KSrBiI6 (P312)
functional: DFT (LDA)
formation energy: -1.40 eV per atom

zinc tin nitride (ZnSnN₂) (R3̄m, rhombohedral)
functional: AM05
calculated band gap: 0.67 eV

Ga₄N₃As (P3m1, trigonal), +3% uniaxial deformation along [11̄00], cell otherwise fixed
functional: DFT-PBEsol
density of states within about 0.2 eV of the Fermi level: 0.114 states/eV per atom
energy relative to the unstrained cell: 7.397 meV/atom
uniaxial stress, positive in tension: 5.865 GPa

Li₂GaVO₄ (I4̄, tetragonal)
functional: DFT (r2SCAN)
lowest optical phonon at the zone centre (negative if imaginary): 203.7 cm⁻¹

BaAg2SiSeS3 (Cm)
functional: PET-OMat-S+D3(BJ) (machine-learned potential)
volume: 23.2 Å³ per atom

Zr₆WPt (I4/mmm, tetragonal), 4.5 GPa
functional: r2SCAN+SOC
volume: 20.0 Å³ per atom

Nb3CoIr2Al6 (Cmmm)
functional: DFT (r2SCAN)
density of states within about 0.4 eV of the Fermi level: 0.337 states/eV per atom
highest zone-centre vibration of the computed cell: 401.2 cm⁻¹

SnSeTe (P3̄m1, trigonal), -1.5% biaxial strain parallel to (0001)
functional: rVV10
lowest optical phonon at the zone centre (negative if imaginary): 29.60 cm⁻¹

Ir₂CoAl₃ (P4/mmm, tetragonal)
functional: DFT (r2SCAN)
lattice constant a: 2.954 Å
lattice constant c: 8.779 Å
density: 11.37 g/cm³
mean distance to the nearest neighbour: 2.531 Å

MgZrIrNi (F-43m)
functional: MS2
remark: doubtful: it includes the strain energy of another functional's geometry
formation energy: -0.48 eV per atom

Ag₂ZrF₆ (P3̄1m, trigonal)
functional: SevenNet-l3i5 (machine-learned potential)
remark: doubtful: the cell is unstable against strain in DFT
shear modulus (Hill average): 6.21 GPa
Young's modulus (Hill average): 17.82 GPa
elastic constant C11: 51.34 GPa
elastic constant C12: 39.00 GPa
elastic constant C13: 44.63 GPa
elastic constant C33: 63.96 GPa

isoferroplatinum (FePt₃), +1.6% biaxial strain parallel to (001)
functional: MVS
remark: not the ground state
density of states within about 0.2 eV of the Fermi level: 0.611 states/eV per atom
mean Fermi velocity: 4.402 10⁵ m/s
spin polarisation near the Fermi level: -53.86 %
largest spin moment on one atom: 3.527 μB
expt.: unstrained FePt3 (Cu3Au type, Pm-3m): ordered moment = 3.3 μB (for Fe, 0 K, saturation moment)

ordered Sn₀.₆Si₀.₄ (Imm2, orthorhombic)
functional: DFT (r2SCAN)
lattice constant a: 4.301 Å
lattice constant b: 4.327 Å
lattice constant c: 30.77 Å
density: 4.782 g/cm³
mean distance to the nearest neighbour: 2.604 Å
shortest distance from Si to its first shell of neighbours: 2.477 Å

Nb₂WSi₆ (C222, orthorhombic)
functional: DFT (r2SCAN)
phonon-limited resistivity at 300 K: 44.3 μΩ cm

tricalcium tungstate (Ca₃WO₆) (C2/m, monoclinic), under uniaxial strain of -3% in the [100] direction
functional: DFT (r2SCAN)
longest distance from O to its first shell of neighbours: 1.923 Å
mean transverse strain: 0.680 %

4H-carborundum, 10 GPa
functional: PET-OMAD-S (machine-learned potential)
volume: 9.9 Å³ per atom
expt.: SiC (24-layer polytype, R3m) at ambient pressure: volume = 10.37 Å³/atom (diffraction)

stannite copper cadmium germanium sulfide
functional: DFT-PBEsol
hole mass (harmonic mean over directions): 0.211 m_e
shear modulus (Hill average): 29.61 GPa
Young's modulus (Hill average): 79.11 GPa
elastic constant C11: 106.8 GPa
elastic constant C12: 72.00 GPa

chalcopyrite In₀.₅Ga₀.₅P
functional: PBEsol on HSE06 bands + SOC
electron mobility at 300 K (mean over directions): 3259 cm²/(V s)
electron mobility at 300 K (in the basal plane): 3286 cm²/(V s)
electron mobility at 300 K (along c): 3205 cm²/(V s)
hole mobility at 300 K (mean over directions): 188.0 cm²/(V s)
hole mobility at 300 K (in the basal plane): 185.1 cm²/(V s)
hole mobility at 300 K (along c): 193.7 cm²/(V s)
expt.: In0.5Ga0.5P (alloy, F-43m): electron mobility = 3000 cm²/(V s) (2e+15 carriers per cm³, 300 K, undoped, n-type), electron mobility = 3000 cm²/(V s) (2e+15 carriers per cm³, 300 K, n-type, undoped), hole mobility = 40 cm²/(V s) (1e+18 carriers per cm³, 300 K, p-type, Zn-doped)

As₄S₃O (P1, triclinic), -3% biaxial strain parallel to (001)
functional: rVV10
energy relative to the unstrained cell: 10.95 meV/atom
mean in-plane stress, positive in tension: -2.678 GPa

WNi₃Mg₂ (P4/mmm, tetragonal)
functional: MACE-MPA-0 (machine-learned potential)
volume: 13.9 Å³ per atom

Sr₄O₃ (P4̄3m, cubic)
functional: DFT (r2SCAN)
lowest optical phonon at the zone centre (negative if imaginary): 106.2 cm⁻¹
mean lattice thermal conductivity at 300 K: 10.59 W/(m K)
mean lattice thermal conductivity at 300 K with a single isotope of each element: 10.66 W/(m K)

Pt₄Si (I4/m, tetragonal)
functional: DFT-PBEsol
formation energy: -0.25 eV per atom

Ti₂Pt₃Ga (P4/mmm, tetragonal)
functional: DFT-PBEsol
volume: 15.2 Å³ per atom

AlBN2 (P-4m2)
functional: HSEsol
calculated smallest direct gap: 4.313 eV